Simulation summary

In experiments on FeS2 (Pa-3), the Debye temperature is 620 K (calorimetric, high-temperature value from specific heat). We ran HSE06 on pyrite FeS2 in Pa-3 and found that its Debye temperature is 727 K.
In the lab, GaNdO3 (Pnma) shows a Debye temperature of 514.2 K (77 K, from elastic constants, ultrasonic elastic constants). When orthorhombic GaNdO3 is calculated with B3LYP, the Debye temperature is 490 K.
Measurements on NiLuC2 (monoclinic CDW superstructure, Cm) find a Debye temperature of 500 K (single crystal, calorimetric, low temperature specific heat). We ran r2SCAN0 on NiLuC2 in Amm2 and found that its Debye temperature is 523 K.
In the lab, Cr2HgSe4 (Fd-3m) shows a Debye temperature of 540 K (spinel, high temperature range). When spinel Cr2HgSe4 is calculated with B3LYP, the Debye temperature is 250 K.
Experiment gives Ti2CS (P63/mmc) a Debye temperature of 745 K (hexagonal 211 MAX phase, ceramic, 300 K, from elastic constants, ultrasonic time-of-flight). When H-phase Ti2CS is calculated with HSEsol, the Debye temperature is 814 K.
In the lab, YbB6 (Pm-3m) shows a Debye temperature of 450 K (diffraction, x-ray). We ran r2SCAN0 on YbB6 in Pm-3m and found that its Debye temperature is 648 K.
Measurements on NaBr (Fm-3m) find a Debye temperature of 225 K (rocksalt, calorimetric, low-temperature limit). We ran HSE06+D3 on rock-salt NaBr in Fm-3m and found that its Debye temperature is 237 K.
Experiment gives Ta (Im-3m) a Debye temperature of 240 K (compiled low-temperature limit). When body-centered cubic Ta is calculated with HSE06, the Debye temperature is 260 K.
Experimentally, SnBaO3 (Pm-3m) has a Debye temperature of 497 K (cubic, single crystal, calorimetric). When cubic SnBaO3 in Pm-3m is calculated with PBE0, the Debye temperature is 517 K.
Experiment gives Al5Co2 (P63/mmc) a Debye temperature of 601 K (single crystal, calorimetric, relaxation calorimetry). We ran r2SCAN0 on Al5Co2 in P63/mmc (remark: perhaps far from converged in the k-mesh) and found that its Debye temperature is 630 K.
Experimentally, CsI (Pm-3m) has a Debye temperature of 115 K (from elastic constants). When CsCl-type CsI is calculated with HSE06, the Debye temperature is 105 K.
In experiments on TaLiO3 (R3c), the Debye temperature is 452 K (single crystal, diffraction). When ferroelectric TaLiO3 in R3c is calculated with HSEsol, the Debye temperature is 545 K.
We ran HSE06+D3 on CoPS3 in C2/m (remark: D3 may have made this false; near a switch in D3) and found that its Debye temperature is 355 K.
Experiment gives InHf2C (P63/mmc) a Debye temperature of 330 K (211 MAX phase, calorimetric). We ran HSEsol on InHf2C MAX phase and found that its Debye temperature is 391 K.
As measured, V2Hf (Fd-3m) has a Debye temperature of 187 K (Laves phase, calorimetric). We ran PBE0 on cubic Laves phase V2Hf and found that its Debye temperature is 359 K.
Experimentally, Al5Y3O12 (Ia-3d) has a Debye temperature of 750 K (single crystal). We ran HSE06+D3 on Al5Y3O12 garnet and found that its Debye temperature is 756 K.